Task: estimate the PET-OMat-S (machine-learned potential) result for Sr2ZnBi2 in Cmc21.
Answer: cell volume per atom 34.9 A^3/atom

Q: What does PET-OMat-S (machine-learned potential) give for InAl2N3 in I-4m2?
A: The cell volume per atom is 12.3 A^3/atom.

Q: What does LDA give for the cadmium zirconium nitride Cd2ZrN2 in #164?
A: The cell volume per atom is 14.1 A^3/atom.

Q: What does r2SCAN give for Rb2SICl3Br2 in Fmm2?
A: The cell volume per atom is 31.7 A^3/atom.

Task: estimate the HSE06 result for CdCu2GeSeTe3 in #8 (ε_biax = -0.75% in the (001) plane).
Answer: cell volume per atom 27.3 A^3/atom

Q: What does LDA give for the tantalum selenide Ta2Se in #129?
A: The cell volume per atom is 18.0 A^3/atom.
In experiments on it, the volume is 18.67 Å³/atom (diffraction).

Task: estimate the LDA result for BiOSe in #139.
Answer: cell volume per atom 19.8 A^3/atom

Task: estimate the r2SCAN result for the indium aluminum sulfide InAlS3 in #161.
Answer: cell volume per atom 19.5 A^3/atom

Task: estimate the HSE06 result for the Mg-Ti-Cu compound MgTiCu4 in #65.
Answer: cell volume per atom 13.6 A^3/atom

Task: estimate the SCAN+rVV10 result for the potassium scandium oxide KScO2 in #194.
Answer: cell volume per atom 13.5 A^3/atom

Task: estimate the PBE0 result for the tin mercury zinc telluride SnHg2ZnTe4 in #160.
Answer: cell volume per atom 36.1 A^3/atom

Q: What does r2SCAN give for Cl2O2Sr2Zn in #139?
A: The cell volume per atom is 18.0 A^3/atom.